Task: estimate the r2SCAN+D3(BJ)-ATM result for ordered Cd0.25Zn0.75O in P3m1, #156.
Answer: volume 12.7 Å³/atom

Task: estimate the PBEsol result for CuC6 in P6/mmm, #191.
Answer: density 3.703 g/cm³, mean distance to the nearest neighbour 1.558 Å, lattice constant a 4.330 Å, lattice constant c 3.746 Å and mean distance from the Cu site to its 12 nearest neighbours 2.371 Å

Q: What does PBEsol give for rock-salt YSb in Fm-3m (remark: without LO-TO splitting)?
A: The top optical phonon is 169 cm-1.

Task: estimate the PBE result for NbV3O8 in Pmmm, #47.
Answer: density of states within about 0.4 eV of the Fermi level 0.524 states/eV per atom, spin polarisation near the Fermi level 86.44 % and largest spin moment on one atom 1.283 μB

Task: estimate the LDA result for Ca2TiNbO6 in P4/mmm, #123 (at the lattice parameters of Pb2TiNbO6).
Answer: density of states within about 0.2 eV of the Fermi level 0.210 states/eV per atom

Task: estimate the PBEsol result for NbMoN2 in P-3m1, #164 (uniaxial [0001] strain of -1%).
Answer: volume 10.1 Å³/atom

Q: What does PBEsol give for Ge3Si in P3m1 (remark: without LO-TO splitting)?
A: The top optical phonon is 399 cm-1.

Task: estimate the PET-OMat-S (machine-learned potential) result for ordered PdSn0.5Ge0.5 in Pmn21, #31 (uniaxial [100] strain of -1%).
Answer: energy relative to the unstrained cell 0.226 meV/atom and uniaxial stress, positive in tension -0.401 GPa

Q: What does r2SCAN give for GeHfO4 in P21, #4 (remark: doubtful: it includes the strain energy of another functional's geometry)?
A: The energy of formation is -2.63 eV/atom.

Task: estimate the PW91 result for BaAg2O2 in I41/amd, #141 (+1% biaxial strain in (110), no Poisson relaxation) (remark: doubtful: the differences between the cells may be largely numerical noise or rounding).
Answer: mean electron mass 0.75 m_e

Q: What does r2SCAN give for AlYO3 in P3m1, #156?
A: The energy of formation is -3.32 eV/atom.
Measurements on AlYO3 (perovskite, Pnma) find a formation enthalpy of -1813.4 kJ/mol (298 K).

Task: estimate the PBEsol result for titanium nitride ((110) biaxial strain, ε = +1.5%).
Answer: calculated band gap 0.00 eV
When unstrained TiN (rock-salt (B1), Fm-3m) is measured, the band gap is 0 eV (a metal, no gap).

Task: estimate the MEAM (force field) result for B2 CuPd in Pm-3m (-1% biaxial strain in the (001) plane).
Answer: lowest optical phonon at the zone centre (negative if imaginary) 174.1 cm⁻¹

Task: estimate the TPSS result for Co in Fm-3m.
Answer: density of states within about 0.2 eV of the Fermi level 1.055 states/eV per atom, mean Fermi velocity 4.084 10⁵ m/s, spin polarisation near the Fermi level -73.18 % and largest spin moment on one atom 1.761 μB
Experimentally, Co (cubic close-packed (fcc), nanocrystalline, Fm-3m) has an ordered moment of 1.8 μB (film, 21.6 nm, for Co, 300 K, SQUID magnetometry).

Q: What does PBE give for Ag3Sb in Pm-3m?
A: The volume is 19.8 Å³/atom.
In experiments on Ag3Sb (Pmm2), the volume is 18.69 Å³/atom (diffraction).

Task: estimate the LDA result for Fe2Co in Fmmm, #69 ((010) biaxial strain, ε = -0.75%).
Answer: density of states within about 0.2 eV of the Fermi level 0.649 states/eV per atom, mean Fermi velocity 4.039 10⁵ m/s, spin polarisation near the Fermi level -42.50 % and largest spin moment on one atom 2.544 μB

Task: estimate the PBE result for Be in Im-3m.
Answer: density of states within about 0.2 eV of the Fermi level 0.110 states/eV per atom

Task: estimate the rVV10 result for PbSiBi2 in R3m, #160 (pressure: 2 GPa) (remark: doubtful).
Answer: density of states within about 0.2 eV of the Fermi level 0.611 states/eV per atom and mean Fermi velocity 8.538 10⁵ m/s

Q: What does r2SCAN+rVV10 give for B2 MgAg (pressure: 6 GPa)?
A: The volume is 16.5 Å³/atom.
In experiments on MgAg (Pm-3m) at ambient pressure, the volume is 17.64 Å³/atom (diffraction).

Q: What does PBEsol give for CdZnSn2O6 in R3 (-0.75% biaxial strain in the (10-10) plane) (remark: doubtful)?
A: The hole mass (harmonic mean over directions) is 2.637 m_e.

Q: What does PET-MAD-S 1.6 (machine-learned potential) give for Pb2SnCd2Se5 in R3m, #160?
A: The shear modulus (Hill average) is 21.84 GPa, the Young's modulus (Hill average) is 57.91 GPa, the elastic constant C11 is 81.11 GPa, the elastic constant C12 is 43.12 GPa, the elastic constant C13 is 42.07 GPa and the elastic constant C33 is 81.66 GPa.

Task: estimate the PET-OMat-S (machine-learned potential) result for Ruddlesden-Popper Sr2ZrO4 in I4/mmm (at 4 GPa).
Answer: volume 15.3 Å³/atom

Q: What does PBEsol give for Cu12Sn3Sb in Pmm2, #25?
A: The volume is 13.9 Å³/atom.

Task: estimate the PET-MAD-S 1.6+D3(BJ) (machine-learned potential) result for Se3Cl2 in P21/c, #14 (uniaxial [100] strain of -2.4%).
Answer: energy relative to the unstrained cell 1.186 meV/atom and uniaxial stress, positive in tension -0.619 GPa

Q: What does EAM (force field) give for TaW6Mo in P2/m, #10?
A: The lowest optical phonon at the zone centre (negative if imaginary) is 78.25 cm⁻¹.

Q: What does PBEsol give for tin nitride in I-43d, #220?
A: The volume is 14.6 Å³/atom.

Q: What does LAK give for FeNi2 in Cmcm, #63?
A: The density of states within about 0.4 eV of the Fermi level is 0.595 states/eV per atom, the spin polarisation near the Fermi level is -58.92 % and the largest spin moment on one atom is 3.158 μB.

Task: estimate the optB88-vdW result for Cu2SeTe in P-6m2.
Answer: volume 19.2 Å³/atom

Task: estimate the PBEsol result for ordered Hf0.4Ti0.6N in R-3m, #166 (uniaxially strained by +2.4% along [0001], zero transverse strain).
Answer: mean distance to the nearest neighbour 2.173 Å, shortest distance from Hf to its first shell of neighbours 2.219 Å and longest distance from Hf to its first shell of neighbours 2.238 Å

Q: What does PBEsol give for ordered BaFe2S1.5Se1.5 in Amm2, #38 (+3% [010]/[001] shear strain) (remark: doubtful)?
A: The mean distance to the nearest neighbour is 2.360 Å, the shortest distance from S to its first shell of neighbours is 2.141 Å and the longest distance from S to its first shell of neighbours is 2.154 Å.

Task: estimate the PBEsol result for TiGeO4 in Pnc2, #30 (remark: doubtful).
Answer: hole mass (harmonic mean over directions) 1.824 m_e

Task: estimate the PBE result for Sr2TiSnO6 in P4/m, #83.
Answer: volume 13.0 Å³/atom